Calculated properties

Formula & Space group & Case & Theory & Cell volume per atom [Å³/atom] & measured \\
\hline
InGa$_{3}$Te$_{4}$ & P3m1, trigonal & +1% isotropic strain within the (0001) plane & LDA & 30.8 & - \\
Cd$_{5}$ZnS$_{5}$Se & P3m1, trigonal & under an applied pressure of 1.5 GPa & PET-OMAD-S (machine-learned potential) & 23.8 & - \\
ZnMnSeTe & R$\bar{3}$m, rhombohedral & - & LDA & 19.0 & - \\
LiPtIn$_{2}$ & Fm$\bar{3}$m, cubic & - & SCAN & 16.9 & - \\
Si2GeO6 & C2 & - & rigid-ion Morse (force field) & 13.7 & - \\
Ti$_{2}$HgC$_{2}$ & P4mm, tetragonal & -1.5% uniaxial strain parallel to [110] & GGA-PBE & 17.0 & - \\
BiSb$_{7}$Te$_{12}$ & R3m, rhombohedral & - & PET-OMAD-S+D3(BJ) (machine-learned potential) & 29.9 & - \\
KNa2Cl3 & Immm & +3% uniaxial strain along [100] & PET-OMAD-S (machine-learned potential) & 25.3 & - \\
YScAlN$_{3}$ & Imm2, orthorhombic & - & LDA & 11.2 & - \\
SrCaTi$_{2}$O$_{6}$ & Imm2, orthorhombic & - & GGA-PBEsol & 11.5 & - \\
ZnGeAs2 & P-4m2 & - & PET-MAD-S 1.6 (machine-learned potential) & 22.6 & ZnGeAs2 (I-42d): volume = 22.40 Å³/atom (diffraction) \\
GaN & - & +3% isotropic strain within the (0001) plane & GFN1-xTB (tight binding) & 13.6 & unstrained GaN (P63mc): volume = 11.52 Å³/atom (diffraction) \\